Computed values

PBEsol gives Ag3AuIn2La2Mg2 in C2 (same cell size and shape as Mg2La2Ag3AuAl2) a N(E) within ~0.2 eV of E_F of 0.708 states/eV per atom. PET-MAD-S 1.6+D3(BJ) (machine-learned potential) gives ordered In0.5Al0.5N in R-3m a V/N of 10 Å³/atom. HSE06 predicts that As3Ga2In2P in P3m1 (+1.2% strain applied along the [0001] axis) has a computed E_g (direct) of 0.487 eV. HSE06 gives FeSi in P6/mmm a N(E) within ~0.2 eV of E_F of 0.329 states/eV per atom and a largest local magnetic moment (spin contribution) of 2.619 Bohr magnetons. HSE06 gives C3N3Ti5W in P4mm (same cell size and shape as HfTi5C3N3) a N(E) within ~0.4 eV of E_F of 0.260 states/eV per atom. HSE06 predicts that AsIn3PSb in C222 has a V/N of 30 Å³/atom. LAK predicts that BiInO3 in R3c (remark: doubtful: it includes the strain energy of another functional's geometry) has an enthalpy of formation of -1.7 eV per atom. HSE06 predicts that Hf3MoN6W2 in R32 has an enthalpy of formation of -0.8 eV per atom. LDA gives Ag2In2Se3S in Pm (remark: doubtful: it includes the strain energy of another functional's geometry) an alloy formation enthalpy from the Pmn21 parent compounds AgInS2 and AgInSe2 of -1.772 meV per atom. optB88-vdW gives BiGaS2 in P2/c a N(E) within ~0.4 eV of E_F of 0.123 states/eV per atom. HSE06 predicts that Cl8Hg2PdRb2 in C2/m (strained +0.75% in shear between [010] and [001]) has a computed energy gap of 3.4 eV. HSE06 gives Ni6WZn in P4/mmm (biaxially strained by +1% in the (001) plane) a computed energy gap of 0.0 eV. HSE06+D3(BJ) gives Nb3Te2 in I4/mmm (biaxially strained by +2% in the (001) plane) a V/N of 21 Å³/atom. r2SCAN gives BeHg4S3Te2 in R3m (remark: without LO-TO splitting) an ω_max(Γ) of 455 cm⁻¹. HSE12s predicts that ZrIrLiAl in F-43m has a C44 of 82.77 GPa, a Poisson's ratio from the Hill-averaged bulk and shear moduli of 0.302, a polycrystalline longitudinal sound velocity of 5.332 km/s, an isotropic aggregate V_S of 2.840 km/s and a Debye temperature (elastic) of 379.5 K. PET-MAD-S 1.6 (machine-learned potential) gives RuZr2 in P-3m1 a bulk elastic modulus of 126 GPa. PBEsol predicts that Al7As2P4Sb in R3m has an enthalpy of formation of -0.4 eV per atom. r2SCAN predicts that ordered Na0.25Li0.75Cl in Imm2 has a conduction-band effective mass of 0.51 m0. r2SCAN gives NbNiV2 in P4/mmm a crystallographic density D_x of 7.601 g/cm3, an avg. NN distance r_NN of 2.603 angstrom, a unit cell dimension a of 3.091 angstrom, a lattice parameter c of 5.795 angstrom and a mean Ni-site bond distance (CN = 8) of 2.582 angstrom. PBEsol gives CoGaLa2 in R3m a V/N of 23 Å³/atom. HSE06 gives FeRbS2 in C2/c (same cell size and shape as RbFeSe2) a highest Γ-point phonon frequency of the simulation cell of 377.2 cm⁻¹ and a largest local magnetic moment (spin contribution) of 3.778 Bohr magnetons. r²SCAN+D3(BJ)-ATM gives spinel MgO4V2 (+3% (001) biaxial strain, out-of-plane dimension fixed) (remark: not the ground state) a N(E) within ~0.4 eV of E_F of 0.489 states/eV per atom, a spin polarisation near the Fermi level of 99.94 %, a largest local magnetic moment (spin contribution) of 1.673 Bohr magnetons, an energy relative to the unstrained structure of 21.18 meV per atom and an average in-plane stress (tensile positive) of 9.953 GPa. Measurements on MgO4V2 (Fd-3m) find an ordered moment of 0.47 μB (for V, the component along c, at a low temperature, by neutron diffraction, on a single crystal). r²SCAN+D3(BJ) gives AlCW2 in P6_3/mmc (biaxially strained by -0.75% in the (10-10) plane) a V/N of 13 Å³/atom. r2SCAN predicts that B2NP in P-4m2 (under 2 GPa) has a lowest optical phonon frequency at Γ (imaginary shown as negative) of 428.1 cm⁻¹.